Calculated properties

NdPt2 (Fd-3m) by MACE-MPA-0 (a learned potential that was trained on PBE), at its own relaxed structure and not DFT's -> cell volume per atom 19.8 A^3/atom; vs measured: volume = 18.98 Å³/atom (diffraction)
CrB-type NiB by DFT-PBEsol -> cell volume per atom 7.8 A^3/atom; vs measured: volume = 8.02 Å³/atom (diffraction)
defect stannite HgIn2Te4 by r2SCAN0 -> calculated energy gap 2.08 eV; vs measured: band gap = 0.9 eV (defect stannite, single crystal, 300 K, direct, E perpendicular to c, electroreflectance)
Ni3(BO3)2 kotoite by PBE0 -> low-frequency dielectric constant 7.4
Bi3FeMo2O12 (C2/c) by DFT-PBE -> spin moment at the Fe site 3.58 Bohr magnetons
orthorhombic perovskite SmScO3 by DFT-r2SCAN -> unit-cell edge length a 5.772 Å, length of lattice vector b 7.969 Å, lattice parameter c 5.516 Å; vs measured: a = 5.759, b = 7.963, c = 5.528 Å (orthorhombic perovskite, Pnma setting, powder X-ray diffraction, on the paper's own axes)
beta-Ga2O3 (C2/m, monoclinic) by vdW-DF2 -> unit-cell edge length a 12.672 Å, length of lattice vector b 3.139 Å, lattice parameter c 5.972 Å, lattice angle β 103.62 deg; vs measured: a = 4.982, c = 13.433 Å (298 K, on the paper's own axes)
tetragonal GdAg2 (I4/mmm, tetragonal) by PET-OMat (a learned potential that was trained on PBE), at its own relaxed structure and not DFT's -> enthalpy of formation -0.30 eV/atom
hexagonal WC (P-6m2) by vdW-DF2 -> longitudinal wave velocity v_l 6.71 km/s, transverse speed of sound 4.09 km/s, Debye temperature θ_D 600 K; vs measured: longitudinal speed of sound = 6900 m/s, transverse speed of sound = 4.18 km/s (ultrasonic), Debye temperature = 453 K
orthorhombic MgTe2O5 (Pbcn, orthorhombic) by r2SCAN+rVV10 -> low-frequency dielectric constant 14.8; vs measured: static permittivity = 10.5 (ceramic, at 5.3 GHz)
orthoferrite SmFeO3 (Pnma, orthorhombic) by DFT-r2SCAN -> unit-cell edge length a 5.621 Å, length of lattice vector b 7.695 Å, lattice parameter c 5.375 Å; vs measured: a = 5.592, b = 7.706, c = 5.398 Å (diffraction, on the paper's own axes)
monoclinic Li2ZnSnSe4 (Pc, monoclinic), with r2SCAN cell and atomic positions by B3LYP -> calculated energy gap 2.86 eV; vs measured: band gap = 2.0 eV (monoclinic)